Computed values

orthorhombic GeWO5 (Amm2) | MACE-MPA-0 (machine-learned potential) (remark: without LO-TO splitting) | highest Γ-point phonon frequency: 819 cm-1
cubic NiCo2S4 (nickel cobalt sulfide) (Fd-3m) | DFT (PBEsol) | formation energy per atom: -0.6 eV atom⁻¹
Bi2InSb3S9, two-dimensional (2D) nanosheet | PBE+D3(BJ) | calculated minimum direct band gap: 1.079 eV
monoclinic ordered W0.25Mo0.75 (P2/m) | SevenNet-l3i5 (machine-learned potential) | K_0: 280 GPa
DyFe4Cd2 (I4/mcm) | DFT (PBE) | formation energy per atom: 0.2 eV atom⁻¹
anhydrite (calcium sulfate) (Cmcm), +1.6% strain along [100], no Poisson relaxation | DFT (PBEsol) (remark: doubtful) | harmonic average of the effective mass of holes over crystal directions: 4.106 mₑ
InSe (indium monoselenide), two-dimensional (2D) nanosheet, in-plane ε_xx = ε_yy = +1% | vdW-DF-cx | electron affinity: 4.6 eV
tetragonal K3ScF2Cl4 (I4/mmm) | DFT (PBE) | atomic volume: 37 Å^3/atom
hexagonal BeAl (P-6m2), at 16 GPa | DFT (PBEsol) | DOS within ~0.2 eV of E_F: 0.377 states/eV per atom | mean Fermi velocity ⟨v_F⟩: 11.45 10⁵ m/s
tetragonal YCd4PO4 (P4/mmm), +1.6% isotropic strain within the (001) plane | DFT (PBE) | calculated bandgap: 0.0 eV
3C-silicon carbide, +2% isotropic strain within the (001) plane | GFN1-xTB (tight binding) | atomic volume: 12 Å^3/atom; vs experiment: unstrained SiC (F-43m): volume = 10.35 Å³/atom (diffraction)
hexagonal Ta2V3Si (P63/mmc), +3% isotropic strain within the (0001) plane | r2SCAN meta-GGA | DOS within ~0.4 eV of E_F: 1.002 states/eV per atom | energy relative to the unstrained structure: 20.63 meV per atom | mean biaxial stress (tension positive): 6.630 GPa